Simulation summary

We ran PET-OMAD-S (machine-learned potential) on Li<sub>3</sub>NaF<sub>4</sub> [No. 221] and found that its volume is 10 Å³/atom.
When AlB2-type MgB<sub>2</sub> [No. 191] (-1.5% [11-20] uniaxial strain, lateral dimensions fixed) is calculated with DFT-PBE, the density of states within about 0.2 eV of the Fermi level is 0.230 states/eV per atom, the mean Fermi velocity is 8.474 10⁵ m/s, the Drude plasma energy (mean over directions) is 7.072 eV, the resistivity times mean free path, ρλ (mean over directions) is 9.005 10⁻¹⁶ Ω m², the energy relative to the unstrained cell is 2.914 meV/atom and the uniaxial stress, positive in tension is -6.532 GPa. Experimentally, unstrained MgB2 (P6/mmm) has a plasma energy of 6.3 eV (in the basal plane, 295 K, ellipsometry and reflectivity).
When Al<sub>2</sub>CuNi [No. 123] is calculated with DFT-r2SCAN, the density of states within about 0.2 eV of the Fermi level is 0.213 states/eV per atom, the mean Fermi velocity is 9.603 10⁵ m/s, the shear modulus (Hill average) is 75.68 GPa, the Young's modulus (Hill average) is 195.5 GPa, the elastic constant C11 is 210.1 GPa and the elastic constant C12 is 129.5 GPa.
We ran DFT-PBEsol on A15 Cr<sub>3</sub>Ge and found that its formation energy is -0.2 eV/atom.
We ran DFT-r2SCAN on NbTiSi [No. 156] and found that its resistivity times mean free path, ρλ (mean over directions) is 11.70 10⁻¹⁶ Ω m², its resistivity times mean free path, ρλ (in the basal plane) is 10.10 10⁻¹⁶ Ω m², its resistivity times mean free path, ρλ (along c) is 17.15 10⁻¹⁶ Ω m², its Poisson's ratio (Hill average) is 0.376, its longitudinal speed of sound in a polycrystal is 5.672 km/s and its transverse speed of sound in a polycrystal is 2.532 km/s.
We ran DFT-PBEsol on Al<sub>3</sub>Cu [No. 65] and found that its volume is 15 Å³/atom.
When beta-cristobalite SiO<sub>2</sub> [No. 122] ((001)-plane biaxial strain: +0.75%) is calculated with PBE+D3(BJ), the energy relative to the unstrained cell is 0.215 meV/atom and the mean in-plane stress, positive in tension is 0.275 GPa.
We ran DFT-PBE on cubic CaF<sub>2</sub> and found that its Poisson's ratio (Hill average) is 0.290, its longitudinal speed of sound in a polycrystal is 6.476 km/s, its transverse speed of sound in a polycrystal is 3.519 km/s and its elastic Debye temperature is 485.1 K. Experimentally, it has a Poisson's ratio of 0.283 (fluorite, 298 K, Hill average of single-crystal constants, pulse ultrasonic), a longitudinal speed of sound of 6.674 km/s (fluorite, 295.5 K, Hill average of single-crystal constants, pulse ultrasonic), a transverse speed of sound of 3.665 km/s (fluorite, 295.5 K, Hill average of single-crystal constants, pulse ultrasonic) and a Debye temperature of 470 K (calorimetric, fit at T near theta/2).
We ran DFT-PBEsol on BAlP<sub>2</sub> [No. 160] and found that its calculated smallest direct gap is 1.468 eV.
When beta-AlLi [No. 227] (pressurized to 20 GPa) is calculated with DFT-PBEsol (remark: doubtful), the phonon-limited resistivity at 300 K is 30 μΩ cm. In the lab, AlLi (Fd-3m) at ambient pressure shows a resistivity of 21 μΩ cm (295 K).
We ran DFT-r2SCAN on Al<sub>2</sub>Cu [No. 123] and found that its density of states within about 0.2 eV of the Fermi level is 0.264 states/eV per atom, its Drude plasma energy (mean over directions) is 8.035 eV, its Drude plasma energy (in the basal plane) is 7.559 eV, its Drude plasma energy (along c) is 8.912 eV, its resistivity times mean free path, ρλ (mean over directions) is 9.701 10⁻¹⁶ Ω m² and its resistivity times mean free path, ρλ (in the basal plane) is 10.73 10⁻¹⁶ Ω m².
We ran DFT-r2SCAN on cuprite Cu<sub>2</sub>O (pressurized to 5 GPa) and found that its volume is 12 Å³/atom. In experiments on Cu2O (Pn-3m) at ambient pressure, the volume is 12.96 Å³/atom (diffraction).
When NaSbF6 [Fm-3m] (at 10 GPa) is calculated with DFT-PBEsol, the lowest optical phonon at the zone centre (negative if imaginary) is -117.1 cm⁻¹.
We ran DFT-r2SCAN on NbC [No. 225] (using the VC cell parameters) and found that its density of states within about 0.2 eV of the Fermi level is 0.275 states/eV per atom and its mean Fermi velocity is 9.994 10⁵ m/s.
We ran DFT-PBE on zinc blende CdS [No. 216] (pressurized to 2 GPa) and found that its volume is 25 Å³/atom. Experimentally, CdS (F-43m) at ambient pressure has a volume of 24.81 Å³/atom (diffraction).
When NbTa<sub>2</sub>N<sub>3</sub> [No. 189] is calculated with DFT-PBEsol, the phonon-limited resistivity at 300 K is 13 μΩ cm.
We ran PET-OMAD-S (machine-learned potential) on Mg<sub>3</sub>NF<sub>3</sub> [No. 221] ((111)-plane biaxial strain: +1.2%) and found that its volume is 11 Å³/atom. Experimentally, unstrained Mg3NF3 (Pm-3m) has a volume of 10.71 Å³/atom (diffraction).
We ran DFT-PBEsol on CuInS<sub>2</sub> [No. 156] and found that its density is 5.329 g/cm³, its mean distance to the nearest neighbour is 2.327 Å, its lattice constant a is 3.751 Å, its lattice constant c is 6.202 Å and its mean distance from the In site to its 6 nearest neighbours is 2.654 Å. Experiment gives CuInS2 (chalcopyrite, I-42d) a density of 4.75 g/cm³.
When Cr3Si-type PtV<sub>3</sub> is calculated with DFT-PBEsol, the density of states within about 0.2 eV of the Fermi level is 1.343 states/eV per atom.
We ran DFT-PBE on CdTe and found that its volume is 36 Å³/atom. Experiment gives it a volume of 34.01 Å³/atom (diffraction).
When ZnBeS<sub>2</sub> [No. 115] is calculated with PET-OMat-S (machine-learned potential), the lowest optical phonon at the zone centre (negative if imaginary) is 145.5 cm⁻¹.
When GaIn<sub>2</sub>AsSb<sub>2</sub> [No. 119] is calculated with DFT-PBEsol, the elastic constant C44 is 32.86 GPa, the Poisson's ratio (Hill average) is 0.282, the Vickers hardness (empirical estimate) is 3.800 GPa, the longitudinal speed of sound in a polycrystal is 3.841 km/s, the transverse speed of sound in a polycrystal is 2.116 km/s and the elastic Debye temperature is 224.9 K.
When scheelite-type WBaO<sub>4</sub> is calculated with PET-OMAD-S (machine-learned potential), the elastic constant C44 is 26.12 GPa, the Poisson's ratio (Hill average) is 0.321, the longitudinal speed of sound in a polycrystal is 3.799 km/s, the transverse speed of sound in a polycrystal is 1.949 km/s and the elastic Debye temperature is 255.1 K.
When InAgCs<sub>2</sub>Cl<sub>6</sub> double perovskite [No. 225] is calculated with PBE0@PBE, the calculated smallest direct gap is 3.184 eV.
We ran DFT-PBEsol on VTaTiC<sub>3</sub> [No. 107] and found that its bulk modulus is 308 GPa.
When B3 ZnO (-4.5% strain applied along the [111] axis) is calculated with GW (G₀W₀@PBE), the calculated band gap is 1.8 eV. When unstrained ZnO (zinc blende, F-43m) is measured, the band gap is 3.27 eV.
When α-Sn [No. 227] ((001)-plane biaxial strain: +4.5%) is calculated with DFT-PBEsol, the longitudinal speed of sound in a polycrystal is 3.360 km/s, the transverse speed of sound in a polycrystal is 1.926 km/s and the elastic Debye temperature is 192.7 K. When unstrained Sn (I41/amd) is measured, the longitudinal speed of sound is 3.32 km/s (293 K, isotropic solid) and the transverse speed of sound is 1.67 km/s (293 K, isotropic solid). When unstrained Sn (gray, Fd-3m) is measured, the Debye temperature is 210 K.
We ran PET-OMAD-S (machine-learned potential) on MoWTaP<sub>3</sub> [No. 174] and found that its lowest optical phonon at the zone centre (negative if imaginary) is 143.3 cm⁻¹.
We ran DFT-r2SCAN on W2IrAg [Pmm2] and found that its density of states within about 0.2 eV of the Fermi level is 0.623 states/eV per atom, its mean Fermi velocity is 4.112 10⁵ m/s, its shear modulus (Hill average) is 122.7 GPa, its Young's modulus (Hill average) is 321.9 GPa, its Drude plasma energy (mean over directions) is 4.845 eV and its resistivity times mean free path, ρλ (mean over directions) is 10.24 10⁻¹⁶ Ω m².
When GeSi<sub>2</sub> [No. 156] is calculated with DFT-PBEsol, the density is 3.421 g/cm³, the mean distance to the nearest neighbour is 2.373 Å, the lattice constant a is 3.893 Å, the lattice constant c is 9.525 Å and the mean distance from the Ge site to its 4 nearest neighbours is 2.392 Å.
We ran PET-OMAD-S (machine-learned potential) on Cd<sub>4</sub>SeTe<sub>3</sub> [No. 115] and found that its formation energy is -0.4 eV/atom.
We ran PET-OMat-S (machine-learned potential) on TiSb<sub>2</sub> [No. 140] and found that its volume is 22 Å³/atom. Measurements on it find a volume of 21.51 Å³/atom (293 K, diffraction).